Calculated properties

[PET-OMat-S (machine-learned potential)] Hf₃SbN [Pm3̄m] (remark: doubtful: the cell is unstable against strain in DFT): single-crystal elastic constant C11 = 118.6 GPa, single-crystal elastic constant C12 = 145.8 GPa, single-crystal elastic constant C44 = 12.82 GPa
[SevenNet-l3i5 (machine-learned potential)] MgInSnAs [P4mm]: single-crystal elastic constant C11 = 36.13 GPa, single-crystal elastic constant C12 = 29.09 GPa, single-crystal elastic constant C13 = 20.83 GPa, single-crystal elastic constant C33 = 29.07 GPa, single-crystal elastic constant C44 = -3.37 GPa
[GGA-PBEsol] Mn₂CoPtNi₂ [P4mm]: single-crystal elastic constant C11 = 205.0 GPa, single-crystal elastic constant C12 = 183.2 GPa, single-crystal elastic constant C13 = 149.9 GPa, single-crystal elastic constant C33 = 197.2 GPa, single-crystal elastic constant C44 = 118.5 GPa, VRH Poisson's ratio = 0.353
[MACE-MPA-0 (machine-learned potential)] Ca2BiI [R-3m], on the lattice of Sr2BiI: single-crystal elastic constant C11 = 34.20 GPa, single-crystal elastic constant C12 = 10.36 GPa, single-crystal elastic constant C13 = 1.85 GPa, single-crystal elastic constant C33 = 19.67 GPa, single-crystal elastic constant C44 = 0.69 GPa
[MACE-MPA-0 (machine-learned potential)] NaPb2GaO4 [I-42m] (remark: doubtful: the cell is unstable against strain in DFT): single-crystal elastic constant C11 = 68.44 GPa, single-crystal elastic constant C12 = 46.01 GPa, single-crystal elastic constant C13 = 48.72 GPa, single-crystal elastic constant C33 = 58.92 GPa, single-crystal elastic constant C44 = -17.97 GPa
[PET-OMat-S (machine-learned potential)] CoAuAl [F4̄3m] (remark: not the ground state): single-crystal elastic constant C11 = 96.38 GPa, single-crystal elastic constant C12 = 113.8 GPa, single-crystal elastic constant C44 = -12.49 GPa
[PET-OMat-S (machine-learned potential)] UCr₂ [Fd3̄m] (remark: doubtful: the cell is unstable against strain in DFT): single-crystal elastic constant C11 = 138.3 GPa, single-crystal elastic constant C12 = 168.8 GPa, single-crystal elastic constant C44 = -56.85 GPa
[GGA-PBEsol] IrGa [P63/mmc] (remark: doubtful: the cell is unstable against strain in DFT): single-crystal elastic constant C11 = 135.1 GPa, single-crystal elastic constant C12 = 218.2 GPa, single-crystal elastic constant C13 = 186.8 GPa, single-crystal elastic constant C33 = 329.3 GPa, single-crystal elastic constant C44 = 145.6 GPa
[PET-OMat-S (machine-learned potential)] FeSc₂Si₂ [P4/mbm]: single-crystal elastic constant C11 = 111.8 GPa, single-crystal elastic constant C12 = 166.7 GPa, single-crystal elastic constant C13 = 83.46 GPa, single-crystal elastic constant C33 = 188.4 GPa, single-crystal elastic constant C44 = 96.41 GPa
[PET-OMat-S (machine-learned potential)] NiRu [Pm3̄m] (remark: doubtful: the cell is unstable against strain in DFT): single-crystal elastic constant C11 = 239.5 GPa, single-crystal elastic constant C12 = 266.1 GPa, single-crystal elastic constant C44 = 178.6 GPa
[r²SCAN] Sr₆IrO [P3̄1m], lattice parameters set to Ba₆IrO values: single-crystal elastic constant C11 = 10.28 GPa, single-crystal elastic constant C12 = 2.23 GPa, single-crystal elastic constant C13 = 0.64 GPa, single-crystal elastic constant C33 = 44.61 GPa, single-crystal elastic constant C44 = 1.56 GPa
[GGA-PBEsol] LuPt₂Al [Fm3̄m] (remark: doubtful: the cell is unstable against strain in DFT): single-crystal elastic constant C11 = 172.8 GPa, single-crystal elastic constant C12 = 155.1 GPa, single-crystal elastic constant C44 = -6.52 GPa
[DFT-LDA] Ir₅Al [P4/mmm] (remark: doubtful: the cell is unstable against strain in DFT): single-crystal elastic constant C11 = 249.6 GPa, single-crystal elastic constant C12 = 406.0 GPa, single-crystal elastic constant C13 = 247.8 GPa, single-crystal elastic constant C33 = 523.8 GPa, single-crystal elastic constant C44 = 116.3 GPa
[r²SCAN] MgSbAlTe₄ [I4̄] (remark: doubtful: the cell is unstable against strain in DFT): single-crystal elastic constant C11 = 35.48 GPa, single-crystal elastic constant C12 = 23.61 GPa, single-crystal elastic constant C13 = 16.59 GPa, single-crystal elastic constant C33 = 28.60 GPa, single-crystal elastic constant C44 = -8.86 GPa
[PET-OMat-S (machine-learned potential)] CoAl₂ [I4/mmm]: single-crystal elastic constant C11 = 139.1 GPa, single-crystal elastic constant C12 = 151.1 GPa, single-crystal elastic constant C13 = 113.1 GPa, single-crystal elastic constant C33 = 172.0 GPa, single-crystal elastic constant C44 = 125.0 GPa
[EAM (force field)] PtTi [P2₁3], lattice parameters set to PtAl values: single-crystal elastic constant C11 = 173.0 GPa, single-crystal elastic constant C12 = 244.2 GPa, single-crystal elastic constant C44 = 24.51 GPa
[r²SCAN] NbSTe [F4̄3m] (remark: doubtful: the cell is unstable against strain in DFT): single-crystal elastic constant C11 = 16.20 GPa, single-crystal elastic constant C12 = 59.02 GPa, single-crystal elastic constant C44 = -21.39 GPa
[PET-MAD-S 1.6+D3(BJ) (machine-learned potential)] AuVF₆ [R3̄], lattice parameters set to AgVF₆ values: single-crystal elastic constant C11 = 38.27 GPa, single-crystal elastic constant C12 = 34.70 GPa, single-crystal elastic constant C13 = 23.89 GPa, single-crystal elastic constant C33 = 27.14 GPa, single-crystal elastic constant C44 = -17.30 GPa
[SevenNet-l3i5 (machine-learned potential)] VNi₂Si₂ [I4/mmm]: single-crystal elastic constant C11 = 151.4 GPa, single-crystal elastic constant C12 = 179.0 GPa, single-crystal elastic constant C13 = 163.5 GPa, single-crystal elastic constant C33 = 293.5 GPa, single-crystal elastic constant C44 = 14.79 GPa
[SevenNet-0 (machine-learned potential)] HfNi₂Sb [Fm3̄m]: single-crystal elastic constant C11 = 152.1 GPa, single-crystal elastic constant C12 = 173.0 GPa, single-crystal elastic constant C44 = 22.08 GPa
[PET-OMAD-S (machine-learned potential)] Sc₂Bi₂TeSe [P4mm]: single-crystal elastic constant C11 = 105.4 GPa, single-crystal elastic constant C12 = 72.00 GPa, single-crystal elastic constant C13 = 32.63 GPa, single-crystal elastic constant C33 = 110.5 GPa, single-crystal elastic constant C44 = -20.98 GPa
[EAM (force field)] PtCo4Al5 [P4/m] (remark: doubtful: it relaxed to a cell whose proportions differ from the given one's by over 8%): single-crystal elastic constant C11 = 96.75 GPa, single-crystal elastic constant C12 = 78.55 GPa, single-crystal elastic constant C13 = 114.5 GPa, single-crystal elastic constant C33 = 200.0 GPa, single-crystal elastic constant C44 = 53.44 GPa
[PET-OMat-S (machine-learned potential)] NaFeAs₂O₆ [R3] (remark: not the ground state): single-crystal elastic constant C11 = 135.6 GPa, single-crystal elastic constant C12 = 108.3 GPa, single-crystal elastic constant C13 = 11.20 GPa, single-crystal elastic constant C33 = 60.31 GPa, single-crystal elastic constant C44 = 20.63 GPa
[SevenNet-0 (machine-learned potential)] TiTaNiGa₅ [P4/mmm]: single-crystal elastic constant C11 = 147.7 GPa, single-crystal elastic constant C12 = 160.1 GPa, single-crystal elastic constant C13 = 87.74 GPa, single-crystal elastic constant C33 = 150.6 GPa, single-crystal elastic constant C44 = -6.16 GPa
[SevenNet-0 (machine-learned potential)] Pt₄CoAl₅ [P4/mmm]: single-crystal elastic constant C11 = 167.6 GPa, single-crystal elastic constant C12 = 167.6 GPa, single-crystal elastic constant C13 = 156.1 GPa, single-crystal elastic constant C33 = 191.5 GPa, single-crystal elastic constant C44 = -174.2 GPa
[MACE-MPA-0 (machine-learned potential)] potassium tribromide [R3̄m]: single-crystal elastic constant C11 = 12.72 GPa, single-crystal elastic constant C12 = 7.43 GPa, single-crystal elastic constant C13 = 8.61 GPa, single-crystal elastic constant C33 = 20.59 GPa, single-crystal elastic constant C44 = -0.66 GPa
[r²SCAN] rhombohedral lanthanum aluminum oxide [R3̄c] (remark: doubtful: two programs disagree under PBEsol): single-crystal elastic constant C11 = 333.1 GPa, single-crystal elastic constant C12 = 171.0 GPa; vs measured: C11 337 GPa (Brillouin scattering and ultrasound), C12 151 GPa (Brillouin scattering and ultrasound)
[PET-OMat-S (machine-learned potential)] HfNb2In [P4/mmm] (remark: doubtful: the cell is unstable against strain in DFT): single-crystal elastic constant C11 = 141.9 GPa, single-crystal elastic constant C12 = 167.1 GPa, single-crystal elastic constant C13 = 102.2 GPa, single-crystal elastic constant C33 = 173.0 GPa, single-crystal elastic constant C44 = 54.57 GPa
[GGA-PBEsol] caustic soda [R3m] (remark: doubtful: the cell is unstable against strain in DFT): single-crystal elastic constant C11 = 34.77 GPa, single-crystal elastic constant C12 = 54.27 GPa, single-crystal elastic constant C13 = 15.29 GPa, single-crystal elastic constant C33 = 49.59 GPa, single-crystal elastic constant C44 = 24.16 GPa
[GGA-PBEsol] lutetium(III) chloride [P6₃/m] (remark: doubtful: the cell is unstable against strain in DFT): single-crystal elastic constant C11 = 3.32 GPa, single-crystal elastic constant C12 = 23.57 GPa, single-crystal elastic constant C13 = 33.50 GPa, single-crystal elastic constant C33 = 101.9 GPa, single-crystal elastic constant C44 = 30.83 GPa
[MACE-MPA-0 (machine-learned potential)] PtNi3Cu3Al [R3m]: single-crystal elastic constant C11 = 279.6 GPa, single-crystal elastic constant C12 = 128.3 GPa, single-crystal elastic constant C13 = 89.37 GPa, single-crystal elastic constant C33 = 292.2 GPa, single-crystal elastic constant C44 = 32.29 GPa
[PET-OMat-S (machine-learned potential)] Ta₅AgIn₄ [P4/mmm]: single-crystal elastic constant C11 = 285.0 GPa, single-crystal elastic constant C12 = 39.57 GPa, single-crystal elastic constant C13 = 102.0 GPa, single-crystal elastic constant C33 = 182.6 GPa, single-crystal elastic constant C44 = 72.19 GPa